First-principles data

According to r²SCAN, PbS in No. 194 has a volume of 27.0 Å³/atom. As measured, PbS (Fm-3m) has a volume of 25.98 Å³/atom (200 K, diffraction).